Computed values

According to HSE06, Ga2Al5P4As3 [R3m] (on the lattice of Ga2Al5P4Sb3) has a calculated direct band gap of 1.567 eV.
According to HLE17, LaIBr$_{2}$ [#36] (-1% uniaxial strain along [100]) (remark: doubtful) has a calculated direct band gap of 1.253 eV.
Measurements on unstrained IrO2 (P42/mnm) find a volume of 10.68 Å³/atom (diffraction). At the HSE06 level, rutile iridium oxide (+2% uniaxial strain along [100]) shows a V/N of 10.5 Å³/atom.
At the HSE03 level, InVO$_{2}$ [#166] (+4.5% shear strain between [0001] and [1-100]) shows a net spin moment of 0.50 Bohr magnetons per atom.
According to r2SCAN, Ba2IrAuN [P4/mmm] has an electronic density of states near the Fermi level (within about 0.2 eV) of 0.380 states/eV per atom.
At the PBEsol level, BaNi$_{2}$SbAs [#107] shows a V/N of 20.8 Å³/atom.
At the PET-MAD-S 1.6 (machine-learned potential) level, Ti$_{2}$ZnGa$_{3}$ [#166] shows a c$_{44}$ of 74.71 GPa, a Voigt-Reuss-Hill Poisson ratio ν$_{VRH}$ of 0.214, a longitudinal acoustic velocity (polycrystalline average) of 5.444 km/s, a shear sound speed (polycrystalline) of 3.284 km/s and a Debye temperature from elastic constants of 437.1 K.
At the MACE-MPA-0 (machine-learned potential) level, VSe$_{4}$ [#124] (remark: without LO-TO splitting) shows a maximum zone-center phonon frequency (no LO-TO splitting) of 237 cm-1.